DFT results

Calculations on Sn3SSe5 in R3, rhombohedral with LDA yield a mean electron effective mass of 0.32 electron masses.
Calculations on W3Rh5 in Amm2 with MACE-MPA-0 (machine-learned potential) yield an elastic Debye temperature of 415.7 K.
Calculations on Sr6S5Se in C2/m, monoclinic (ε_biax = +2.25% in the (001) plane, all other strains zero) with HSE06 yield a mean distance to the nearest neighbour of 3.051 Å, a shortest distance from Se to its first shell of neighbours of 3.128 Å and a longest distance from Se to its first shell of neighbours of 3.135 Å.
Calculations on MgCd3SeTe3 in Pm with GGA-PBEsol yield a transverse speed of sound in a polycrystal of 1.612 km/s and an elastic Debye temperature of 169.4 K.
With r²SCAN, we obtain for SrPtSb in P6_3/mmc, hexagonal (remark: doubtful) a resistivity at 300 K of 48.2 μΩ cm.
With r²SCAN, we obtain for SrAg2Te2 in P-3m1, trigonal a calculated smallest direct gap of 1.365 eV.
Calculations on MgTi2O4 in Fd-3m (+2% biaxial strain in the (110) plane) with GGA-PBEsol (remark: without LO-TO splitting) yield a highest zone-center phonon frequency of 628 cm⁻¹.
With GGA-PBEsol, we obtain for RbAsCl2F2 in C2, monoclinic (remark: doubtful: the cell and its end members may not have kept one structure) an energy of mixing from RbAsF4 and RbAsCl4 in the C2 structure of 2.524 meV/atom.
Calculations on LuTaO4 in Cmc2_1, orthorhombic with r²SCAN (remark: without LO-TO splitting) yield a highest zone-center phonon frequency of 918 cm⁻¹.
With HSE06, we obtain for MgHg2Se2Te in Imm2, orthorhombic a calculated band gap of 0.83 eV.
With r2SCAN-L, we obtain for Ga3P2As in P3m1, trigonal ((0001) biaxial strain, ε = +3%) an energy relative to the unstrained cell of 24.43 meV/atom and a mean in-plane stress, positive in tension of 5.003 GPa.
Calculations on zinc-blende GaN in F-43m, cubic with MS-B86bl yield a volume of 11.6 Å³ per atom. In experiments on GaN (P63mc), the volume is 11.52 Å³/atom (diffraction).
With SevenNet-0 (machine-learned potential), we obtain for Co3PtN in Pm-3m, cubic ((001) biaxial strain, ε = -1%) a volume of 10.4 Å³ per atom.
Calculations on ZnSiO3 in Amm2, orthorhombic with HSE06+BSE yield a refractive index at 589 nm with excitons of 1.709. Experiment gives ZnSiO3 (amorphous) a refractive index of 1.65 (at 589 nm).
With r²SCAN, we obtain for Zr4Ge2CN in P-3m1, trigonal a resistivity from phonons at 300 K (in the basal plane) of 27.82 μΩ cm, a resistivity from phonons at 300 K (along c) of 51.02 μΩ cm, an electron-phonon coupling constant λ of 0.687 and an electrons' mean free path at 300 K of 4.298 nm.
With SevenNet-l3i5 (machine-learned potential), we obtain for CsRbLi2Te2 in P4mm an elastic constant C44 of 8.19 GPa, a Poisson's ratio (Hill average) of 0.262, a longitudinal speed of sound in a polycrystal of 2.491 km/s, a transverse speed of sound in a polycrystal of 1.415 km/s and an elastic Debye temperature of 144.4 K.